SiBr2 (C2/c): calculated and measured properties

Volume
- calculated, r2SCAN+rVV10: 33.54 Å³/atom
- measured: 34.42 Å³/atom (250 K, diffraction)